Computed values

According to DFT (r2SCAN), Ga4V2O11 in P21/c (remark: without LO-TO splitting) has a top optical phonon of 1035 cm-1.
According to r2SCANh, Na2W2O7 in C2 (remark: without LO-TO splitting) has a top optical phonon of 911 cm-1.
At the r2SCANh level, PbSiO₃ in Pm3̄m (remark: without LO-TO splitting) shows a top optical phonon of 574 cm-1.
At the hybrid DFT (HSE06) level, MoO₃ (molybdenum oxide) in P6₃ (remark: without LO-TO splitting) shows a top optical phonon of 1027 cm-1. Experiment gives MoO3 (orthorhombic alpha, Pnma) a highest zone-centre phonon of 994 cm⁻¹ (powder, micro-Raman).
According to hybrid DFT (HSE06), TaInO₃F₂ in Pmma (remark: without LO-TO splitting) has a top optical phonon of 952 cm-1.
According to r2SCANh, Ba2TiTa2O6(BO3)2 in R-3 (remark: without LO-TO splitting) has a top optical phonon of 1184 cm-1.
According to r2SCANh, La₂Bi₂Ti₃O₁₂ (lanthanum bismuth titanium oxide) in Aea2 (remark: without LO-TO splitting) has a top optical phonon of 865 cm-1.
According to r2SCAN+rVV10, V₅SbO₁₅ in P4/n (remark: without LO-TO splitting) has a top optical phonon of 1011 cm-1.
According to r2SCANh, NdGeTaO₆ in P312 (remark: without LO-TO splitting) has a top optical phonon of 778 cm-1.
According to r2SCANh, Mg2Ga2(CN2)5 in P-1 (remark: without LO-TO splitting) has a top optical phonon of 2178 cm-1.
At the r2SCANh level, ordered AlAs₀.₅P₀.₅ in P4̄m2 (remark: without LO-TO splitting) shows a top optical phonon of 422 cm-1.
According to HSEsol, AgMgGaSe₃ (silver magnesium gallium selenide) in Cm (remark: without LO-TO splitting) has a top optical phonon of 307 cm-1.
At the r2SCAN+rVV10 level, V₇SbO₂₀ in P1 (remark: without LO-TO splitting) shows a top optical phonon of 1076 cm-1.
At the r2SCANh level, Ir₅Ta₉O₃₀ (iridium tantalum oxide) in C2 (remark: without LO-TO splitting) shows a top optical phonon of 862 cm-1.
At the r2SCANh level, Bi₈Zr₃Ti₅O₂₈ (bismuth zirconium titanium oxide) in P1 (remark: without LO-TO splitting) shows a top optical phonon of 800 cm-1.
At the HSEsol level, Al₃ZnAs₃Se in Pmn2₁ (remark: without LO-TO splitting) shows a top optical phonon of 386 cm-1.
At the r2SCANh level, NaTaWO₆ (sodium tantalum tungsten oxide) in P3 (remark: without LO-TO splitting) shows a top optical phonon of 864 cm-1.
According to r2SCANh, SiC in P6₂22 (remark: without LO-TO splitting) has a top optical phonon of 870 cm-1. Experimentally, SiC (3-layer polytype, F-43m) has a highest zone-centre phonon of 795 cm⁻¹ (Raman).
According to r2SCANh, KLiSn2Te3 in P63mc (remark: without LO-TO splitting) has a top optical phonon of 347 cm-1.
At the DFT (r2SCAN) level, AgBS₂ in I4̄2d (remark: without LO-TO splitting) shows a top optical phonon of 647 cm-1.
According to DFT (r2SCAN), Y2Zr2O7 in P-1 (remark: without LO-TO splitting) has a top optical phonon of 814 cm-1.
According to r2SCANh, V2Mo2O11 in P1 (remark: without LO-TO splitting) has a top optical phonon of 1100 cm-1.
According to r2SCAN+rVV10, InSi₂P in Pmn2₁ (remark: without LO-TO splitting) has a top optical phonon of 493 cm-1.
At the r2SCAN+U level, Na3CaFe2(PO4)3 in C2/m (remark: without LO-TO splitting) shows a top optical phonon of 1172 cm-1.
At the DFT (r2SCAN) level, CaSiN2 in Pna21 (remark: without LO-TO splitting) shows a top optical phonon of 997 cm-1.
According to DFT (r2SCAN), Mg₂HfCN₄ in P3̄m1 (remark: without LO-TO splitting) has a top optical phonon of 2224 cm-1.
At the DFT (r2SCAN) level, CuBe2BS4 in Pmc21 (remark: without LO-TO splitting) shows a top optical phonon of 690 cm-1.
At the DFT (r2SCAN) level, BaO in P63/mmc (remark: without LO-TO splitting) shows a top optical phonon of 252 cm-1. In experiments on BaO (Fm-3m), the highest zone-centre phonon is 146 cm⁻¹ (infrared TO mode).
At the PBEsol+U level, MnNb₂O₆ (manganese niobium oxide) in Pbcn (remark: without LO-TO splitting) shows a top optical phonon of 854 cm-1.
At the hybrid DFT (HSE06) level, TaAs₄O₈F in P4mm (remark: without LO-TO splitting) shows a top optical phonon of 990 cm-1.
At the r2SCAN+U level, NbMoO4 in I41md (remark: without LO-TO splitting) shows a top optical phonon of 786 cm-1.
At the DFT (r2SCAN) level, Sm₆TaO₁₂ (samarium tantalum oxide) in R3̄ (remark: without LO-TO splitting) shows a top optical phonon of 743 cm-1.